compound & symmetry & case & method & remark & result & experiment \\
\hline
HgV₂S₄ & Fd-3m & - & GGA-PBEsol & - & density of states within about 0.4 eV of the Fermi energy 0.797 states/eV per atom; near-EF spin polarization 92.19 %; largest local magnetic moment (spin contribution) 1.814 μ_B & - \\
Re3B & Cmcm & - & SevenNet-l3i5 (machine-learned potential) & - & mean atomic volume 12.6 A^3/atom & volume = 12.21 Å³/atom (diffraction) \\
HfNb3O8 & Immm & +3.6% biaxial strain in the (010) plane, other dimensions held & r²SCAN & - & density of states within about 0.4 eV of the Fermi energy 0.455 states/eV per atom; strain energy Es 53.88 meV atom⁻¹; average in-plane stress (tensile positive) 18.72 GPa & - \\
MoSSe & - & sheet & PBEsol+SOC & doubtful & IP 5.23 eV & - \\
Nd₂AlGaO₆ & R-3 & +1.5% biaxial strain in the (0001) plane & revTPSS & - & density of states within about 0.2 eV of the Fermi energy 1.430 states/eV per atom; near-EF spin polarization 100 %; largest local magnetic moment (spin contribution) 2.843 μ_B & - \\
WS₂ & P6₃/mmc & +3% biaxial strain in the (0001) plane, other dimensions held & LDA & - & theoretical energy band gap 0.65 eV & unstrained WS2 (P63/mmc): band gap = 1.35 eV (indirect) \\
Cd3Mg4O7 & Imm2 & +1% uniaxial strain along [010] & mBJ & - & average electron effective mass 0.40 mₑ & - \\
alpha-Si₃N₄ & P31c & - & MACE-MPA-0 (machine-learned potential) & - & mean atomic volume 10.6 A^3/atom & volume = 10.49 Å³/atom (diffraction) \\
Ni6MoSi6 & P6/mmm & - & r²SCAN & - & lowest ω_opt(Γ) (< 0 if imaginary) -55.29 1/cm & - \\
CdZnTeSe & R3m & +1.2% shear strain between [1-100] and [0001] & PBE+D3(BJ) & doubtful: it includes the strain energy of another functional's geometry & strain energy Es 0.184 meV atom⁻¹ & - \\
Na₂SiMoO₆ & R-3 & - & GGA-PBEsol & - & density 4.460 g cm⁻³; average nearest-neighbor distance 1.925 angstrom; unit cell dimension a 5.192 angstrom; c-axis length 12.73 angstrom; mean Si-site bond distance (CN = 3) 1.781 angstrom & - \\
Cd₂HfSnO₆ & R3 & - & MACE-MPA-0 (machine-learned potential) & without LO-TO splitting & highest Γ-point phonon frequency 638 1/cm & - \\
SnSe₂ & Ibam & - & vdW-DF-cx & - & mean atomic volume 32.3 A^3/atom & SnSe2 (P-3m1): volume = 25.64 Å³/atom (diffraction) \\
GeSnSeTe & P4/mmm & - & GGA-PBEsol & doubtful: so small a gap may close between the k-points & theoretical energy band gap 0.03 eV & - \\
Fe5Pt2Ni3 & P4/mmm & +1% biaxial strain in the (001) plane, other dimensions held & WC & - & density of states within about 0.2 eV of the Fermi energy 0.741 states/eV per atom; near-EF spin polarization -49.49 %; largest local magnetic moment (spin contribution) 2.782 μ_B & - \\
Mg3Zn5S4Se4 & Pm & +1.5% uniaxial strain along [010], other dimensions held & HSE06@PBE & - & theoretical minimum direct energy gap 2.908 eV & - \\
MoSe₂ & - & atomically thin sheet, -1% biaxial strain in its plane & Stillinger-Weber (force field) & - & lowest ω_opt(Γ) (< 0 if imaginary) 166.8 1/cm & - \\
Sc₂Ge₂S₅ & P-3m1 & - & LDA & - & theoretical energy band gap 0.93 eV & - \\
SnSb₂Te₄ & - & atomically thin sheet & vdW-DF & - & conduction band minimum below the vacuum level 4.35 eV & - \\
monoclinic Gd₂O₃ & C2/m & -3.6% biaxial strain in the (001) plane & GGA-PBEsol & - & mean atomic volume 13.5 A^3/atom & unstrained Gd2O3 (Ia-3): volume = 15.70 Å³/atom (diffraction) \\
Bi₂SeTe₂ & - & atomically thin sheet, -1% uniaxial strain in its plane, at right angles to a shortest lattice vector & GGA-PBE & - & average electron effective mass 0.10 mₑ & - \\
HfCo & Pm-3m & on the lattice of TiCo & MACE-MPA-0 (machine-learned potential) & without LO-TO splitting & highest Γ-point phonon frequency 212 1/cm & - \\
gamma-MoC & P-6m2 & - & RPBE & - & density of states within about 0.2 eV of the Fermi energy 0.220 states/eV per atom; mean Fermi speed 5.448 10⁵ m/s & - \\
ScBP₂ & P3m1 & - & LDA & - & density of states within about 0.4 eV of the Fermi energy 0.417 states/eV per atom & - \\